DFT results

Q: What does revPBE+D3(BJ) give for zincblende indium arsenide (-2% biaxial strain parallel to (001)) (remark: doubtful: the smearing may have much effect on the result; without LO-TO splitting)?
A: The highest-frequency Γ mode without LO–TO splitting is 223 cm-1.
In the lab, unstrained InAs (zincblende, F-43m) shows a highest zone-centre phonon of 217.4 cm⁻¹ (300 K, polarized micro-Raman).

Q: What does PBEsol give for a sheet of Ge2CO2 (-3% biaxial strain in its plane) (remark: without LO-TO splitting)?
A: The highest-frequency Γ mode without LO–TO splitting is 869 cm-1.

Task: estimate the PBEsol result for TaNbN2 (Imm2) (-1.5% biaxial strain in the (001) plane).
Answer: d_max from Nb to its first coordination shell 2.249 angstrom and perpendicular strain ε_⊥ along the (001) normal 0.721 %

Task: estimate the MS2 result for a sheet of HfSTe (+1% biaxial strain in its plane) (remark: doubtful: the gap is so narrow that the bands may be crossed or inverted).
Answer: computed minimum direct band gap 0.715 eV

Q: What does r2SCAN give for Ce3TiO8 (cerium titanium oxide) (C2/m)?
A: The directionally averaged hole effective mass (harmonic mean) is 2.491 m_e.

Q: What does LDA give for the Ti-Mo-Co-Al compound TiMoCoAl5 (P4/mmm) (under uniaxial strain of +1.5% in the [100] direction, other dimensions fixed)?
A: The N(E) within ~0.2 eV of E_F is 0.743 states/eV per atom, the strain energy per atom is 1.777 meV/atom and the applied uniaxial stress (σ > 0 for tension) is 2.981 GPa.

Task: estimate the PBEsol result for Ti7C3N4 (I4mm) (at 1.5 GPa).
Answer: (V − V_0)/V_0 -0.517 %

Q: What does HSE06@PBE give for Ge3Sn3N8 (R3)?
A: The computed minimum direct band gap is 1.438 eV.